[MACE-MPA-0 (machine-learned potential)] yttrium indium gallium oxide (Y4In3GaO12) (P-1): cell volume per atom = 12.9 Å3/atom
[DFT-PBEsol] NaCl-type GaN: cell volume per atom = 9.4 Å3/atom; vs expt.: GaN (P63mc): volume 11.52 Å³/atom (diffraction)